Task: estimate the DFT-PBEsol result for orthorhombic Li2MnS2 (I212121).
Answer: volume 17 Å³/atom

Task: estimate the r²SCANh result for orthorhombic BaO2Zn (Pnma).
Answer: volume 16 Å³/atom
In the lab, BaO2Zn (P3121) shows a volume of 16.84 Å³/atom (diffraction).

Task: estimate the r²SCAN+rVV10 result for Cs2ThBr6 (Fm-3m).
Answer: volume 38 Å³/atom

Q: What does DFT-r2SCAN give for trigonal HfSTe (P3m1)?
A: The volume is 28 Å³/atom.

Q: What does DFT-r2SCAN give for tetragonal CaF4Mn (I41/amd)?
A: The volume is 12 Å³/atom.

Q: What does DFT-r2SCAN give for monoclinic CuNpO4 (P21/c)?
A: The volume is 13 Å³/atom.

Task: estimate the r²SCAN+rVV10 result for rhombohedral I2La2S (R-3m).
Answer: volume 34 Å³/atom

Q: What does r²SCAN+U give for orthorhombic GeO4V (Pmmm)?
A: The volume is 10 Å³/atom.

Task: estimate the DFT-r2SCAN result for hexagonal Al2Mo (P6222).
Answer: volume 15 Å³/atom

Q: What does r²SCAN+U give for BaFe2O4 (C2)?
A: The volume is 16 Å³/atom.
When BaFe2O4 (Cmc21) is measured, the volume is 15.47 Å³/atom (diffraction).

Q: What does r²SCAN+rVV10 give for trigonal BrRhTe (P3m1)?
A: The volume is 25 Å³/atom.

Q: What does DFT-r2SCAN give for monoclinic CoIrMnSi (P21/m)?
A: The volume is 12 Å³/atom.

Q: What does r²SCAN+rVV10 give for monoclinic BaCl3O3Re (Pc)?
A: The volume is 21 Å³/atom.

Q: What does r²SCAN+rVV10 give for triclinic O6Si2Ti (P-1)?
A: The volume is 12 Å³/atom.

Task: estimate the r²SCANh result for cubic SrSnO3 (Pm-3m).
Answer: volume 13 Å³/atom
In experiments on SrSnO3 (Pnma), the volume is 13.07 Å³/atom (diffraction).

Q: What does DFT-r2SCAN give for monoclinic O7P2Te (Cc)?
A: The volume is 14 Å³/atom.

Q: What does r²SCAN+U give for monoclinic As2FeGaO8 (P2/m)?
A: The volume is 10 Å³/atom.

Task: estimate the DFT-r2SCAN result for triclinic K6Na3O9Rh2 (P-1).
Answer: volume 17 Å³/atom

Q: What does DFT-r2SCAN give for TlCr5Se8 (C2/m)?
A: The volume is 22 Å³/atom.
Measurements on it find a volume of 20.76 Å³/atom (diffraction).

Q: What does r²SCAN+rVV10 give for rhombohedral Br6Ca3HfTe2 (R-3m)?
A: The volume is 32 Å³/atom.

Q: What does DFT-r2SCAN give for Sr3OsN3 (P63/m)?
A: The volume is 20 Å³/atom.

Task: estimate the DFT-r2SCAN result for tetragonal CuMnSb2Zn2 (P-4m2).
Answer: volume 18 Å³/atom

Task: estimate the DFT-r2SCAN result for tetragonal MgPt (P4/mmm) (no spin).
Answer: volume 15 Å³/atom

Task: estimate the r²SCAN+rVV10 result for tetragonal Cs2I6Ru (I4/mmm).
Answer: volume 40 Å³/atom

Q: What does DFT-r2SCAN give for Ba4OTe3 (P4/nmm)?
A: The volume is 38 Å³/atom.

Task: estimate the r²SCAN+U result for rhombohedral Mg2MnO6W (R3).
Answer: volume 11 Å³/atom

Task: estimate the DFT-r2SCAN result for tetragonal AsCrO4 (I41md).
Answer: volume 10 Å³/atom

Task: estimate the r²SCAN+D4 result for rhombohedral ILuPt (R-3m).
Answer: volume 28 Å³/atom

Q: What does r²SCANh give for trigonal BaCd2Sb2 (P-3m1)?
A: The volume is 33 Å³/atom.

Q: What does DFT-r2SCAN give for orthorhombic NTi2Zr (Imma)?
A: The volume is 15 Å³/atom.

Q: What does DFT-r2SCAN give for trigonal Bi4Ca3La2 (P-3m1)?
A: The volume is 39 Å³/atom.

Q: What does DFT-HSE06 give for cubic ClLi3O (Pm-3m)?
A: The volume is 11 Å³/atom.